GFN1-xTB (tight binding) run on InAl₅P₆ [No. 21] finished: V/N = 22.3 Å^3/atom
r2SCAN+rVV10 run on Nb₂W₂CN₂ [No. 44] (remark: doubtful: it includes the strain energy of another functional's geometry) finished: formation energy from the elements = -0.56 eV per atom
DFT-r2SCAN run on Ta3Sn [Pm-3n], -2% biaxial strain in the (110) plane finished: V/N = 18.3 Å^3/atom [observed: unstrained Ta3Sn (Pm-3n): volume = 18.36 Å³/atom (diffraction)]
DFT-r2SCAN run on Al₄Co₅ [No. 139], on the lattice of Fe4Co5 finished: ΘD (elastic) = 599.4 K
HSEsol run on Ag3P11 [Cm], at 4.5 GPa finished: computed E_gap = 1.31 eV
HSEsol run on Na₂HgBr₄ [No. 65] finished: computed Eg (direct) = 2.896 eV
DFT-r2SCAN run on Ba₂AgSbO₆ [No. 87] finished: V/N = 14.6 Å^3/atom
MACE-MPA-0 (machine-learned potential) run on Al₄NP₂As [No. 156] finished: C44 = 35.45 GPa, Hill-averaged Poisson ratio = 0.328, Vickers hardness (empirical model) = 5.486 GPa, longitudinal wave speed cL in a polycrystal = 7.040 km/s, aggregate shear-wave velocity VS = 3.558 km/s, ΘD (elastic) = 447.3 K